Li4NI (P4/nmm)
functional: PET-OMAD-S+D3(BJ) (machine-learned potential)
mean atomic volume: 18.4 Å^3/atom

monoclinic Pb2Mg2P3As (No. 5)
functional: GGA-PBEsol
mean atomic volume: 26.9 Å^3/atom

PtAlIn (P4/nmm), +1.5% uniaxial strain along [100]
functional: HSE
mean atomic volume: 19.5 Å^3/atom

NiO (Fm-3m), +0.8% biaxial strain in the (001) plane
functional: DFT-LDA
remark: not the ground state; doubtful
mean atomic volume: 8.4 Å^3/atom
observed: unstrained NiO (Fm-3m): volume 9.08 Å³/atom (diffraction)

monoclinic C2H4N4 (No. 14), at 1 GPa
functional: HSE06+D3(BJ)
mean atomic volume: 9.9 Å^3/atom
observed: C2H4N4 (P21/c) at ambient pressure: volume 10.71 Å³/atom (200 K, diffraction)

monoclinic In2Ag4Ca3 (No. 12), [100] axis strained uniaxially by +1.2%
functional: r²SCAN
mean atomic volume: 24.7 Å^3/atom

tetragonal PdPt2Co (No. 123)
functional: OFR2
mean atomic volume: 13.9 Å^3/atom

tetragonal Zn4KAs3 (No. 123)
functional: PBEsol+D3
mean atomic volume: 20.4 Å^3/atom

trigonal Al3Ni5 (No. 156)
functional: PET-OMat-S (machine-learned potential)
mean atomic volume: 12.2 Å^3/atom

tetragonal lithium thiogallate (No. 122)
functional: PET-MAD-S 1.6+D3(BJ) (machine-learned potential)
mean atomic volume: 19.6 Å^3/atom
observed: LiGaS2 (Pna21): volume 20.01 Å³/atom (diffraction)

rhombohedral Si3Ge6C (No. 160)
functional: GFN1-xTB (tight binding)
mean atomic volume: 21.3 Å^3/atom

triclinic C26H8Br2F14N2O4 (No. 2), at 0.5 GPa
functional: HSE06+D3
mean atomic volume: 11.2 Å^3/atom
observed: C26H8Br2F14N2O4 (P-1) at ambient pressure: volume 11.57 Å³/atom (100 K, diffraction)

orthorhombic CoMnV6 (No. 65)
functional: MACE-MPA-0 (machine-learned potential)
mean atomic volume: 12.6 Å^3/atom

monoclinic MnGeS4 (No. 12)
functional: r2SCAN+rVV10
mean atomic volume: 19.0 Å^3/atom

C14 TaCo2 (P63/mmc), -1% biaxial strain in the (0001) plane
functional: GGA-PBEsol
mean atomic volume: 12.1 Å^3/atom
observed: unstrained TaCo2 (Fd-3m): volume 12.59 Å³/atom (diffraction)

tetragonal ZnTi8C4 (No. 87)
functional: GFN1-xTB (tight binding)
mean atomic volume: 12.5 Å^3/atom